Within PBE+D3, Rb2SeBr3Cl3 (R-3m) (remark: doubtful: it includes the strain energy of another functional's geometry) is found to have an E_form of -1.52 eV/atom. Within PBE+D3(BJ), PbSb2O6-type CaSb2O6 (P-31m) (remark: doubtful: it includes the strain energy of another functional's geometry) is found to have an E_form of -1.74 eV/atom. L12 Fe3Ni was studied in DFT-PBE, where its E_form equals 0.05 eV/atom. Al4AsP3 (Pm-3m) was studied in PET-OMat-S (machine-learned potential), where its E_form equals -0.29 eV/atom. In3GaP4 (Cm, no. 8) was studied in DFT-PBEsol, where its E_form equals -0.24 eV/atom. Within DFT-PBE, InGaTe2 (P2/m, no. 10) is found to have an E_form of -0.25 eV/atom. Within PET-OMat-S+D3(BJ) (machine-learned potential), Cd6SeSTe4 (P3, no. 143) is found to have an E_form of -0.43 eV/atom. ZrTi5O6 (P-6, no. 174) was studied in DFT-PBEsol (remark: doubtful: it includes the strain energy of another functional's geometry), where its E_form equals -2.86 eV/atom. A 2D form of Mo3WS8 was studied in DFT-PBE (remark: doubtful: it includes the strain energy of another functional's geometry), where its E_form equals -0.88 eV/atom. α-MoSi2 (I4/mmm, no. 139) was studied in SevenNet-0 (machine-learned potential), where its E_form equals -0.57 eV/atom. In the lab, it shows a formation enthalpy of -132 kJ/mol, or -0.455 eV/atom (298 K, Knudsen effusion). In3NAsSb (Cm, no. 8) was studied in PET-MAD-S 1.6 (machine-learned potential), where its E_form equals -0.03 eV/atom. Ti3ZrO8 (P-42m, no. 111) was studied in LAK (remark: doubtful: it includes the strain energy of another functional's geometry), where its E_form equals -3.39 eV/atom. Within DFT-PBE, PdAu2 (Cmcm, no. 63) is found to have an E_form of -0.09 eV/atom. Within SevenNet-0 (machine-learned potential), Rb2LiInCl6 (R-3m) is found to have an E_form of -1.71 eV/atom. Sn3GeSe8 (P-3m1) was studied in PBE+D3(BJ), where its E_form equals -0.31 eV/atom. Within DFT-PBE, HfSn3S5Se2Te (P1) is found to have an E_form of -0.55 eV/atom. Within PW91, Ni3Sn2 (Pnma, no. 62) (remark: doubtful: it includes the strain energy of another functional's geometry) is found to have an E_form of -0.18 eV/atom. When Ni3Sn2 (phase not stated) is measured, the formation enthalpy is -46 kcal/mol (298 K). ThSi2-type BaGe2 was studied in BLYP (remark: doubtful: it includes the strain energy of another functional's geometry), where its E_form equals -0.51 eV/atom. Ga4AlPAs4 (Imm2, no. 44) was studied in PET-OMat-S (machine-learned potential), where its E_form equals -0.38 eV/atom. PbCl2 (Fm-3m) was studied in DFT-PBEsol, where its E_form equals -1.19 eV/atom. In experiments on PbCl2 (Pnma), the formation enthalpy is -359.5 kJ/mol (at 298 K). Within DFT (LDA), ScCoTeSe (P3m1, no. 156) is found to have an E_form of -0.85 eV/atom. WMoO6 (Pm, no. 6) was studied in DFT (LDA) (remark: doubtful: it includes the strain energy of another functional's geometry), where its E_form equals -2.32 eV/atom. AuTlGa (Imma, no. 74) was studied in DFT-PBEsol (remark: doubtful: it includes the strain energy of another functional's geometry), where its E_form equals -0.03 eV/atom. Within DFT-PBEsol, gamma-Ni2SiO4 (remark: doubtful) is found to have an E_form of -1.55 eV/atom. When it is measured, the formation enthalpy is -328 kcal/mol (spinel, 298 K).